First-principles data

Task: estimate the DFT-PBEsol result for GaInLa in P-6m2 ((10-10) plane strained biaxially by +0.75%).
Answer: volume 26 Å3/atom

In experiments on unstrained SSn (Pnma), the volume is 24.54 Å³/atom (diffraction).
Task: estimate the SevenNet-0 (machine-learned potential) result for SSn in Pnma ((010) plane strained biaxially by -1.6%).
Answer: volume 25 Å3/atom

Task: estimate the optB88-vdW result for O2PbZn in P4mm (-2% uniaxial strain parallel to [100]).
Answer: volume 16 Å3/atom

Task: estimate the PET-OMat-S+D3(BJ) (machine-learned potential) result for NaAgTe in Pnma (at 8 GPa).
Answer: volume 21 Å3/atom

Q: What does DFT (LDA) give for AsGa2P in P3m1 (+1.6% uniaxial strain parallel to [0001])?
A: The volume is 21 Å3/atom.

Q: What does DFT-PBEsol give for Cd3S2Se2Zn in Cmm2?
A: The volume is 25 Å3/atom.

Task: estimate the DFT-PBEsol result for Al10Cu4Ru in R-3m ((0001) plane strained biaxially by +0.8%).
Answer: volume 16 Å3/atom

Q: What does SevenNet-l3i5 (machine-learned potential) give for BaFe2LaO6 in Fm-3m (-2% uniaxial strain parallel to [111])?
A: The volume is 12 Å3/atom.

Task: estimate the DFT-PBEsol result for Hf3ZrSe8 in Pmm2.
Answer: volume 23 Å3/atom

Q: What does DFT-PBE give for AgInSSe in I2_12_12_1?
A: The volume is 27 Å3/atom.

Task: estimate the DFT-PBEsol result for PbP in P4/mmm.
Answer: volume 24 Å3/atom

Q: What does DFT-PBEsol give for AgAuIn in R3m?
A: The volume is 19 Å3/atom.

Task: estimate the DFT-PBEsol result for Ba2O6PbRu in P4/mmm.
Answer: volume 15 Å3/atom

Q: What does DFT-PBE give for AsMg14Si in Amm2?
A: The volume is 22 Å3/atom.

In the lab, ZnS (P63mc) shows a volume of 19.81 Å³/atom (diffraction).
Q: What does DFT-PBE give for wurtzite ZnS in P63mc?
A: The volume is 20 Å3/atom.

Q: What does rigid-ion Morse (force field) give for TiSiO4 in P2/c (remark: doubtful: it relaxed to a cell whose proportions differ from the given one's by over 8%)?
A: The volume is 10 Å3/atom.

When unstrained In2Ge2O7 (C2/m) is measured, the volume is 12.54 Å³/atom (diffraction).
Task: estimate the DFT (LDA) result for In2Ge2O7 in Fd-3m (-2% biaxial strain in the (001) plane).
Answer: volume 10 Å3/atom

Task: estimate the DFT-PBEsol result for NbP2Ta in Imm2 (-0.5% uniaxial strain parallel to [010]).
Answer: volume 15 Å3/atom

Q: What does PET-OMat-S (machine-learned potential) give for Cs2CoSe2 in Ibam (+1.6% biaxial strain in the (100) plane) (remark: not the ground state)?
A: The volume is 36 Å3/atom.

Q: What does rev-vdW-DF2 give for As2B3InN2 in Pmm2?
A: The volume is 15 Å3/atom.

Q: What does PET-MAD-S 1.6 (machine-learned potential) give for AsIn6P5 in Cm (+1% uniaxial strain parallel to [001])?
A: The volume is 26 Å3/atom.

Q: What does DFT-PBE give for HfMgO3 in R32?
A: The volume is 12 Å3/atom.

Experimentally, MnNi (Pm-3m) has a volume of 13.23 Å³/atom (diffraction).
Q: What does DFT-PBE give for beta-MnNi?
A: The volume is 12 Å3/atom.

Task: estimate the PET-OMat-S+D3(BJ) (machine-learned potential) result for As4CdMg4Zn in Pm.
Answer: volume 20 Å3/atom